Simulation summary

With HSE06 hybrid DFT, we obtain for Al2GaAs3 (space group I-4m2, #119) (+1% strain applied along the [001] axis) a calculated E_gap of 2.07 eV.

With r2SCAN+SOC, we obtain for LaAcRb2Se4 (space group P2/m, #10) a V/N of 35.5 A^3/atom.

With r2SCAN meta-GGA, we obtain for Rb2Mg2H4ClF (space group I4/mmm) (remark: doubtful: the cell and its end members may not have kept one structure) a formation energy referenced to the P4/mmm phases of RbMgH2F and RbMgH2Cl of 24.21 meV per atom.

With r2SCAN meta-GGA, we obtain for Ba4N2HI (space group R-3m, #166) a calculated smallest valence-to-conduction band gap at the same k-point of 1.439 eV.

With optPBE-vdW, we obtain for Ni2MnSc (space group P4/mmm, #123) a V/N of 13.9 A^3/atom.

Calculations on Ni6GeSi2 (space group P-6, #174) with DFT (PBEsol) yield a C33 of 200.2 GPa, a C44 of 105.4 GPa, a Hill-averaged Poisson ratio of 0.346, a polycrystalline P-wave velocity of 6.102 km/s, a S-wave velocity of the polycrystalline material of 2.960 km/s and a Debye temperature from elastic constants of 445.7 K.

Calculations on ZnAg2Ti (space group I4/mmm, #139) with PET-OMAD-S (machine-learned potential) yield a V/N of 15.7 A^3/atom.

With evGW@r2SCAN, we obtain for SnZnCu2S3Se (space group P1, #1) (+2% strain applied along the [010] axis) a calculated E_gap of 0.59 eV.

Calculations on Ba4Pt (space group P2/m) with rev-vdW-DF2 yield an electronic DOS in a window of about ±0.2 eV centered on the Fermi energy of 0.676 states/eV per atom.

Calculations on Ga3CuSb2Te2 (space group P-4m2, #115) with r2SCAN meta-GGA (remark: without LO-TO splitting) yield a highest-frequency Γ mode without LO–TO splitting of 229 cm^-1.

Calculations on Zn2InGa3O8 (space group R-3m) with DFT-LDA yield a ΔHf of -2.02 eV atom⁻¹.

Calculations on GaMg2NaO4 (space group I-42m, #121) with DFT (PBEsol) yield an arithmetic mean of the Voigt and Reuss shear moduli of 31.79 GPa, an isotropic Young's modulus in the Voigt–Reuss–Hill (VRH) scheme of 85.80 GPa, a C11 of 166.8 GPa, a C12 of 81.82 GPa and a C13 of 96.29 GPa.

Calculations on GaTlAg2O4 (space group P-3m1, #164) with DFT (PBEsol) yield a calculated E_gap of 0.00 eV.

Calculations on YAg2Sr (space group Fm-3m, #225) with PET-OMat-S (machine-learned potential) yield a bulk modulus K of 44 GPa.

With DFT (PBEsol), we obtain for BeZnSe2 (space group P3m1) (-3% uniaxial strain along [0001]) a V/N of 19.3 A^3/atom.

With HSE06 hybrid DFT, we obtain for KAg2PSe4 (space group I-42m) an electron band mass of 0.19 mₑ.

Calculations on Al3TlP4 (space group P3m1, #156) with SG4 yield a ΔHf of -0.28 eV atom⁻¹.

Calculations on Be3HgTe4 (space group P-43m) (+1.5% biaxial strain in the (110) plane) with DFT-LDA yield a V/N of 24.7 A^3/atom.

With HSE06 hybrid DFT, we obtain for MgIn2SnAs4 (space group I-42m) a V/N of 28.1 A^3/atom.

With r2SCAN+D3(BJ), we obtain for Al8Zr3Lu (space group P3m1, #156) a ΔHf of -0.60 eV atom⁻¹.

With r2SCAN meta-GGA, we obtain for Ga2AlPAs2 (space group Cm) a unit cell dimension a of 13.13 angstrom, a b lattice parameter of 3.959 angstrom, a cell parameter along the c axis of 5.599 angstrom, a density ρ of 4.380 g/cm³, a mean nearest-neighbor separation of 2.396 angstrom and an average distance d_avg from Ga to the 4 nearest atoms of 2.424 angstrom.

Calculations on GePb4C4Sn (space group I-4) with r2SCAN meta-GGA yield a density ρ of 8.783 g/cm³, a mean nearest-neighbor separation of 2.301 angstrom, a unit cell dimension a of 8.598 angstrom, a cell parameter along the c axis of 5.464 angstrom and an average distance d_avg from Pb to the 3 nearest atoms of 2.331 angstrom.

Calculations on Cu2CdSiS2Se2 (space group Fmm2) with WC yield a calculated E_gap of 0.61 eV.

With DFT-LDA, we obtain for IrFeRbAs2 (space group I-4m2, #119) a largest on-site spin moment of 0.439 Bohr magnetons.

Calculations on AgTiHf2 (space group P4/mmm, #123) with DFT (PBEsol) yield an electronic DOS in a window of about ±0.2 eV centered on the Fermi energy of 0.895 states/eV per atom, an average vF of 2.662 10⁵ m/s, an arithmetic mean of the Voigt and Reuss shear moduli of 51.08 GPa, an isotropic Young's modulus in the Voigt–Reuss–Hill (VRH) scheme of 134.4 GPa, a C11 of 195.0 GPa and a C12 of 56.57 GPa.

Calculations on Ga2Cs2SeTe3 (space group C2, #5) with HSE06 hybrid DFT yield a ΔHf of -0.87 eV atom⁻¹.

With r2SCAN meta-GGA, we obtain for Al2In2AsSb3 (space group Pmm2, #25) a V/N of 30.4 A^3/atom.

With TM, we obtain for L10 PtZn a V/N of 14.0 A^3/atom. When PtZn (P4/mmm) is measured, the volume is 14.40 Å³/atom (diffraction).

Calculations on Ca2SrBaSb2 (space group I4mm, #107) with r2SCAN+SOC yield a V/N of 36.3 A^3/atom.

Calculations on rhombohedral Bi2Se3 (space group R-3m, #166) (-4.5% strain applied along the [0001] axis) with r2SCAN+D3(BJ) yield a calculated E_gap of 0.36 eV. Experiment gives unstrained Bi2Se3 (R-3m) a band gap of 0.3 eV (298 K).

With HSE06 hybrid DFT, we obtain for SnAlV2Ta2 (space group C2/m, #12) an electronic DOS in a window of about ±0.4 eV centered on the Fermi energy of 0.505 states/eV per atom, a highest Γ-point phonon frequency of the simulation cell of 491.6 cm^-1 and a formation energy referenced to the Imma phases of TaVSn and TaVAl of -19.80 meV per atom.

With DFT-LDA, we obtain for Sc2Se3 (space group P21/m, #11) an electron band mass of 0.64 mₑ.